Calculated properties

Task: estimate the QSGW result for orthorhombic mercury zinc sulfide Hg₂ZnS₃ (Cmc2₁).
Answer: minimum vertical gap E_g,dir in qsGW 1.73 eV

Q: What does QSGW give for chalcopyrite MgSiP₂?
A: The minimum vertical gap E_g,dir in qsGW is 2.61 eV.
In experiments on it, the band gap is 2.2 eV.

Q: What does QSGW give for clinopyroxene CaZnGe₂O₆ (C2/c)?
A: The minimum vertical gap E_g,dir in qsGW is 6.87 eV.

Q: What does QSGW give for tetragonal calcium lanthanum selenide CaLa₂Se₄ (I-42d)?
A: The minimum vertical gap E_g,dir in qsGW is 3.32 eV.

Q: What does QSGW give for AgHg2GaS4 (I-42m)?
A: The minimum vertical gap E_g,dir in qsGW is 1.66 eV.

Q: What does QSGW give for AgAl3P2Te2 (P-4m2)?
A: The minimum vertical gap E_g,dir in qsGW is 2.19 eV.

Q: What does QSGW give for monoclinic SbO(PO₄) (C2/c)?
A: The minimum vertical gap E_g,dir in qsGW is 7.45 eV.

Q: What does QSGW give for monoclinic C₆O₂F₄ (P2₁/c)?
A: The minimum vertical gap E_g,dir in qsGW is 5.68 eV.

Task: estimate the QSGW result for rhombohedral Y₂GeI₂ (R-3m).
Answer: minimum vertical gap E_g,dir in qsGW 1.14 eV

Q: What does QSGW give for cubic magnesium zinc telluride Mg₃ZnTe₄ (P-43m)?
A: The minimum vertical gap E_g,dir in qsGW is 3.89 eV.

Task: estimate the QSGW result for monoclinic AgSbBr₄ (C2/c).
Answer: minimum vertical gap E_g,dir in qsGW 4.06 eV

Task: estimate the QSGW result for spinel ZnGa₂O₄.
Answer: minimum vertical gap E_g,dir in qsGW 6.66 eV

Task: estimate the QSGW result for rhombohedral titanium sulfide TiS₂ (R-3m).
Answer: minimum vertical gap E_g,dir in qsGW 1.05 eV

Task: estimate the QSGW result for orthorhombic indium aluminum antimonide InAl₄Sb₅ (Imm2).
Answer: minimum vertical gap E_g,dir in qsGW 2.11 eV

Task: estimate the QSGW result for orthorhombic lanthanum rhodium sulfide LaRhS₃ (Pnma).
Answer: minimum vertical gap E_g,dir in qsGW 1.43 eV

Task: estimate the QSGW result for InAlSb2 (P-4m2).
Answer: minimum vertical gap E_g,dir in qsGW 1.55 eV